{"formula": "ScIn3AlN5", "sg": "Imm2", "xc": "r²SCAN", "transverse speed of sound in a polycrystal [km/s]": 3.232, "elastic Debye temperature [K]": 445.4}
{"formula": "Ga2Te2S3", "sg": "C2/m", "xc": "PBEsol+D3", "remark": "doubtful: it relaxed to a cell whose proportions differ from the given one's by over 8%", "hole mass (harmonic mean over directions) [m_e]": 0.187}
{"formula": "Ta₄VW", "sg": "Pmmm, No. 47", "xc": "GGA-PBEsol", "density of states within about 0.4 eV of the Fermi level [states/eV per atom]": 1.221}
{"formula": "Au7Ni3", "sg": "C2/m", "xc": "N12", "formation energy [eV per atom]": 0.06}
{"formula": "Ba₂UCuO₆", "sg": "I4/m, No. 87", "xc": "Hartree-Fock", "volume [Å³ per atom]": 15.5}
{"formula": "C₃H₆N₈O₆", "sg": "P-1, No. 2", "case": "at p = 1 GPa", "xc": "HSE06+D3(BJ)", "remark": "without LO-TO splitting", "highest zone-center phonon frequency [cm⁻¹]": 3653}
{"formula": "2H-ScCuO2", "sg": "P63/mmc", "expt.": "volume 12.78 Å³/atom (200 K, diffraction)", "xc": "HSE", "volume [Å³ per atom]": 12.9}
{"formula": "CoPtPd2", "sg": "Pmmm", "xc": "GGA-PBEsol", "density [g/cm³]": 13.99, "mean distance to the nearest neighbour [Å]": 2.637, "lattice constant a [Å]": 2.693, "lattice constant b [Å]": 3.804, "lattice constant c [Å]": 5.408, "shortest distance from Pt to another atom [Å]": 2.693}
{"formula": "ordered Sn₀.₅Ge₀.₅Bi₂Se₄", "case": "2D form", "xc": "r2SCAN+rVV10", "remark": "doubtful", "electron affinity [eV]": 5.68}
{"formula": "TlNbF8", "sg": "Amm2", "xc": "HSE", "calculated band gap [eV]": 3.34}
{"formula": "Ti₄FeAl₅", "sg": "P4/mmm, No. 123", "xc": "GGA-PBEsol", "volume [Å³ per atom]": 14.9}
{"formula": "Fe4P5O13", "sg": "P-1", "xc": "mBEEF", "remark": "not the ground state", "largest spin moment on one atom [μB]": 4.115}